rev-vdW-DF2 run on Tc (Fm-3m) finished: volume = 14.4 Å³ per atom; vs measured: Tc (P63/mmc): volume = 14.30 Å³/atom (diffraction)
LAK run on ordered In0.25Ga0.75P (P-4m2) finished: formation energy = -0.53 eV per atom
MACE-MPA-0 (machine-learned potential) run on Sc2GaN3 (I4/mmm), uniaxial [001] strain of -1.5% finished: energy relative to the unstrained cell = 1.893 meV/atom, uniaxial stress, positive in tension = -3.722 GPa
PBEsol run on TaWCo6 (P-6m2) finished: elastic constant C33 = 558.3 GPa, elastic constant C44 = 131.8 GPa, Poisson's ratio (Hill average) = 0.284, longitudinal speed of sound in a polycrystal = 6.124 km/s, transverse speed of sound in a polycrystal = 3.363 km/s, elastic Debye temperature = 496.9 K